formula; symmetry; case; theory; calculated energy gap [eV]; experiment
Sr2MnWO6; C2/c; -; r2SCAN meta-GGA; 0.80; -
RbAuF4; P4/mbm; -; DD-r2SCANH with spin-orbit coupling; 7.96; -
RbSnF3; P31c; -; HSE06 hybrid DFT; 5.22; -
Mn2OF3; Cmcm; -; r2SCAN+U; 0.48; -
NaFe3(SO4)2(OH)6; R-3m; -; r2SCAN+rVV10; 1.07; -
CdZrF6; #225; -; HSE06 hybrid DFT; 8.18; -
Cs2BiCuCl6; #186; -; r2SCAN+rVV10; 2.09; -
Sr3Sc2O5Se; #123; -; DD-r2SCANH with spin-orbit coupling; 5.04; -
K2NiBr6; #164; -; HSE06 hybrid DFT; 0.96; -
KAlSi; #62; -; LAK; 0.55; -
Li2La2Sb3As; P4mm; -; r2SCAN meta-GGA; 0.00; -
YPdGa2; #63; -; DFT (PBE); 0.00; -
PdCl2; #147; -; HSE06 hybrid DFT; 1.83; -
Ca(BH4)2; #111; -; HSE06 hybrid DFT; 6.37; -
SrRhSn2; #63; -; r2SCAN meta-GGA; 0.00; -
MgSiF6; P-31c; -; GW (G0W0 from r2SCAN); 13.61; -
BaB2O2F4; #14; -; DD-r2SCANH with spin-orbit coupling; 10.70; -
Co3CrO8H4; R3; -; HSE06 hybrid DFT; 2.80; -
Cs2CaBeF6; Fm-3m; -; r2SCAN0; 11.05; -
ThUPdPt5; #123; -; r2SCAN+rVV10; 0.00; -
MgGa2As2; #166; -; r2SCAN+rVV10; 0.00; -
Cs2BaTa2O7; #139; -; r2SCAN meta-GGA; 2.58; -
Fe2O(PO4); #109; -; PBE0; 1.92; -
Ti2NbZnAl6; Cmmm; no spin; r2SCAN meta-GGA; 0.00; -
ZnBe3ReN5; #4; -; GW (G0W0 from r2SCAN); 2.96; -
NaCuF4; #12; -; HSE06 hybrid DFT; 3.91; -
Pb2FeF6; Cmce; -; r2SCAN+U; 1.96; -
PbBiO(AsO4); C2/m; -; HSE06 hybrid DFT; 3.75; -
WRe3N4Cl8; #5; -; r2SCAN+U+rVV10; 1.18; -
KLiSe; #62; -; HSE06 hybrid DFT; 3.36; -
Zn(IO3)2; #4; -; HSE06 hybrid DFT; 4.62; optical gap = 3.9 eV (at room temperature, by optical absorption)
Zr3Ni2AuAl3; #189; -; r2SCAN meta-GGA; 0.00; -